DFT results

compound  space group  case  functional  remark  result  experiment
SnSiO$_4$  Cmmm, #65  neutral V$_\text{Si}$ defect, 24-atom cell, μ$_i$ = μ$_i$(pure element)  LDA  doubtful: it includes the strain energy of another functional's geometry  formation energy 14.12 eV  -
SrCo$_2$As$_2$ (1 0 1) surface  I4/mmm, #139  7.5 Å thick film  PBE  -  surface energy 0.83 J/m²  -
Ge$_3$Si  R3m, #160  Sb$_\text{Ge}$ defect (next to 4 Ge), 1 in every 21 substituted  PBE  doubtful  substitution energy 0.79 eV  -
hexagonal Y$_2$O$_3$  P$\bar{3}$m1, #164  La$_\text{Y}$ defect, 1 in every 18 substituted  optB86b-vdW  doubtful: it includes the strain energy of another functional's geometry  substitution energy 0.54 eV  -
Fe$_2$Se$_3$O$_9$  P6$_3$/m, #176  neutral V$_\text{Fe}$ defect, cell size N$_{atoms}$ = 28  r2SCAN  not the ground state  net spin moment of the cell 12 μB; largest spin moment on one atom 3.965 μB  -
Fe$_3$Co$_2$Ni (1 0 0) surface  Cmmm, #65  5.7 Å thick film  PBEsol  -  surface energy 2.64 J/m²  -
LaTaN$_2$F$_2$ (1 1 0) surface  Cmc2$_1$, #36  3.7 Å thick film  PBE  -  ionization energy 5.48 eV  -
Zr$_2$SeTe$_3$  P3m1, #156  neutral Cu$_\text{i}$ defect, 24-atom cell, μ$_i$ = μ$_i$(pure element)  LDA  doubtful: it includes the strain energy of another functional's geometry  formation energy 0.28 eV  -
MgZnO$_2$ (10$\bar{1}$0) surface  R$\bar{3}$m, #166  4.3 Å thick film  HSE06+D3(BJ)  -  computed smallest direct gap 2.112 eV  MgZnO2 (alloy, P63mc): band gap 4.5 eV (film)
cubic RbMgF$_3$  -  Sr$_\text{Rb}$ defect, Sr doping level: 12.5%  r2SCAN  -  lattice constant a 4.085 Å; mean distance from the doped site to its 12 nearest neighbours 2.757 Å; change in volume per atom 1.821 %  -
HfTiSn$_2$S$_8$  C2/m, #12  -  PBE  doubtful: the gap is so narrow that the bands may be crossed or inverted  computed band gap 0.13 eV  -
MnPtFe6  P4/mmm  neutral Pt vacancy, 32-atom cell, from the pure elements  r2SCAN  doubtful: it includes the strain energy of another functional's geometry  formation energy 1.62 eV  -
NiSi  Pmmn, #59  -  PET-OMat-S (machine-learned potential)  -  formation energy -0.46 eV per atom  NiSi (Pnma): formation enthalpy -20.6 kcal/mol, or -0.447 eV/atom (298 K)
PdWO4  Cmmm  sheet, 1 layer  rev-vdW-DF2  doubtful  density of states within about 0.2 eV of the Fermi level 0.212 states/eV per atom  -
SrAl$_4$ (1 0 0) surface  I4/mmm, #139  8.9 Å thick film  RPBE  doubtful: it includes the strain energy of another functional's geometry  surface energy 0.70 J/m²  -
ω-Hf (0001) surface  -  16.2 Å thick film  LDA  -  mean distance to the nearest neighbour 2.843 Å; distance between the film's outermost nuclei 14.78 Å; shortest distance between two atoms 2.806 Å  -
Ca$_4$InBi  P4mm, #99  -  PBE  doubtful  density of states within about 0.4 eV of the Fermi level 0.693 states/eV per atom  -
orthorhombic NiGe  Pnma, #62  -  r2SCAN  -  density of states within about 0.4 eV of the Fermi level 0.317 states/eV per atom  -
ZnHg$_3$Te$_4$  P$\bar{4}$3m, #215  -  PBEsol+D3(BJ)-ATM  doubtful: the k-mesh, or the interpolation on it, may be too coarse  shear modulus (Hill average) 14.08 GPa; Young's modulus (Hill average) 38.55 GPa; Poisson's ratio (Hill average) 0.369; longitudinal speed of sound in a polycrystal 2.962 km/s; transverse speed of sound in a polycrystal 1.351 km/s; elastic Debye temperature 143.3 K  -
CdZnSeTe  P3m1  Sb substituting for Te (next to 3 Cd and 1 Zn), 12.5% Sb  LDA  doubtful: the moment doesn't fit the electron count, so bands are partly filled on this k-mesh  net spin moment of the cell 0.637 μB; largest spin moment on one atom 0.258 μB  -
TiSiC2  P3m1  neutral C vacancy (next to 3 Si and 1 Ti), 36-atom cell, from the pure elements  LDA  doubtful: it includes the strain energy of another functional's geometry  formation energy 2.47 eV  -
CuZn  R$\bar{3}$m, #166  -  LDA  -  computed band gap 0.00 eV  CuZn (Pm-3m): band gap 0 eV (metallic, no gap)
TlGaSeTe  P6$_3$mc, #186  sheet, layer count 1  PBE+D3(BJ)  -  work function 4.75 eV  -
TiTaCN (11$\bar{2}$0) surface  R3m, #160  7.7 Å thick film  BLYP  -  density of states within about 0.2 eV of the Fermi level 0.444 states/eV per atom  -
CaAgZn (0 0 1) surface  C2/m, #12  10.6 Å thick film  optB88-vdW  -  density of states within about 0.2 eV of the Fermi level 0.573 states/eV per atom  -
FeB-type MnB (0 0 1) surface  -  4.1 Å thick film  vdW-DF-C09  doubtful  magnetic moment 0.50 μB per atom  -
NaBiF4  R-3m  (11-20) surface, 6.0 Å film  PBE  -  electron affinity 2.45 eV  -
TiTaAl2  P2/m  Cd substituting for Al (next to 6 Al, 2 Ta and 4 Ti), 1 in 18  r2SCAN  -  density of states within about 0.4 eV of the Fermi level 0.813 states/eV per atom  -
MgSc2Ga2  P4/mbm  (100) surface, 10.8 Å film  MACE-MPA-0 (machine-learned potential)  -  surface energy 1.44 J/m²  -
Ga2NAs  R3m  -  PBE  -  volume 17.6 Å³ per atom  -
TiMoSe$_4$  P$\bar{6}$m2, #187  neutral V$_\text{Mo}$ defect, cell size N$_{atoms}$ = 24  LDA  -  density of states within about 0.4 eV of the Fermi level 0.591 states/eV per atom  -
AlSb (1 1 0) surface  -  6.5 Å thick film  PBEsol  -  computed band gap 0.00 eV  bulk AlSb (F-43m): band gap 1.58 eV (indirect)